Computed values

PBE predicts that Ge3Si in P-4m2 (+4.5% shear strain between [100] and [001]) has an energy relative to the unstrained cell of 8.642 meV/atom and a shear stress of 2.647 GPa.
AM05 predicts that the niobium tungsten oxide NbWO4 in Cmmm, No. 65 ((001)-plane biaxial strain: +1.6%, cell clamped out of plane) has a computed band gap of 0.0 eV.
PBE predicts that Cu2ZrP2 in P-3m1 (+1.2% uniaxial strain along [0001]) has a density of states within about 0.2 eV of the Fermi level of 0.148 states/eV per atom.
LDA predicts that the palladium gold nickel germanide Pd2AuNiGe2 in P-6m2, No. 187 has a density of states within about 0.2 eV of the Fermi level of 0.541 states/eV per atom.
PET-OMat-S (machine-learned potential) gives ordered Ta3Sn0.5Ge0.5 in Pm-3, No. 200 a volume of 18 Å³ per atom.
PW91 predicts that zinc-blende GaN in F-43m, No. 216 (remark: without LO-TO splitting) has a top optical phonon of 516 cm⁻¹. In experiments on it, the highest zone-centre phonon is 552 cm⁻¹.
PBE gives Pb2CuB2O6 in R-3m, No. 166 (at p = 12 GPa) a density of states within about 0.4 eV of the Fermi level of 0.199 states/eV per atom, a spin polarisation near the Fermi level of -84.75 % and a largest spin moment on one atom of 0.679 μB.
PBEsol gives the cesium nickel oxide Cs2NiO2 in I4/mmm, No. 139 (at the lattice parameters of Rb2NiO2) a shear modulus (Hill average) of 11.66 GPa, a Young's modulus (Hill average) of 32.50 GPa, an elastic constant C11 of 58.04 GPa, an elastic constant C12 of 50.36 GPa, an elastic constant C13 of 38.45 GPa and an elastic constant C33 of 92.19 GPa.